Calculated properties

Within DFT-r2SCAN, CoRu [Cmmm] (remark: doubtful: it relaxed to a cell whose proportions differ from the given one's by over 8%) is found to have an E_f of 0.3 eV/atom. InSc2YN4 [I-4m2] was studied in PET-OMat-S (machine-learned potential), where its E_f equals -1.3 eV/atom. LaYAl2O6 [I-42m] was studied in DFT-PBEsol (remark: doubtful: it includes the strain energy of another functional's geometry), where its E_f equals -3.4 eV/atom. Within DFT-PBE, LiAsCr4O8 [Imm2] (remark: doubtful: it includes the strain energy of another functional's geometry) is found to have an E_f of -1.8 eV/atom. Within DFT-PBEsol, CuInO [Cmme] is found to have an E_f of -0.5 eV/atom. Li2VS2 [P-4m2] was studied in DFT-PBEsol (remark: doubtful: it includes the strain energy of another functional's geometry), where its E_f equals -0.9 eV/atom. Within PET-MAD-S 1.6 (machine-learned potential), ZrNbGe4 [F222] is found to have an E_f of -0.4 eV/atom. Within PET-MAD-S 1.6 (machine-learned potential), Ga2W2BC [Amm2] is found to have an E_f of 0.3 eV/atom. ordered Zn2Sn0.5Si0.5O4 [P2/m] was studied in TPSS (remark: doubtful: it includes the strain energy of another functional's geometry), where its E_f equals -1.7 eV/atom. ordered Si0.5Sn0.5 [P-3m1] was studied in DFT-PBE, where its E_f equals 0.2 eV/atom. Within SevenNet-l3i5 (machine-learned potential), Sn2NiAg5 [Pmm2] is found to have an E_f of 0.0 eV/atom. Within DFT-PBE, CdPbS2 [R3m] is found to have an E_f of -0.5 eV/atom. When SiC (F-43m) is measured, the formation enthalpy is -73.1 kJ/mol, or -0.379 eV per atom (give or take 0.033, at 298 K). SiC [P-6m2] was studied in PW91, where its E_f equals 1.1 eV/atom. Sr2PNbO6 [P4/mmm] was studied in SevenNet-l3i5 (machine-learned potential), where its E_f equals -2.3 eV/atom. In the lab, SrTiO3 (Pm-3m) shows a formation enthalpy of -1671 kJ/mol (298 K, Kubaschewski's thermochemical tables). Within DFT-PBE, tausonite (strontium titanium trioxide) is found to have an E_f of -3.1 eV/atom. Within SevenNet-0 (machine-learned potential), tantalum(IV) telluride [Pnma] (remark: doubtful: it includes the strain energy of another functional's geometry) is found to have an E_f of -0.4 eV/atom. Within DFT-PBEsol, Co2LaC2 [I4/mmm] is found to have an E_f of -0.2 eV/atom. Within DFT (LDA), PtRb2C2 [P-3m1] (remark: doubtful: it includes the strain energy of another functional's geometry) is found to have an E_f of 0.0 eV/atom. Within r2SCAN+D3(BJ), PtNbS2Se2 [P3m1] is found to have an E_f of -0.8 eV/atom. Pt2CuMn7O12 [C2] was studied in PBE+U, where its E_f equals -1.6 eV/atom. HgSnSTe [Pmn21] was studied in DFT (LDA), where its E_f equals -0.2 eV/atom. Experiment gives LaTe (Fm-3m) a formation enthalpy of -279.2 kJ/mol, or -1.447 eV/atom (298 K, Knudsen effusion mass spectrometry). Within DFT-r2SCAN, rock-salt lanthanum monotelluride [Fm-3m] is found to have an E_f of -1.8 eV/atom. Within PET-OMat-S (machine-learned potential), CuNiRu2 [Cm] is found to have an E_f of 0.2 eV/atom. Ni2CdSiO6 [P-3m1] was studied in DFT-PBEsol, where its E_f equals -1.1 eV/atom.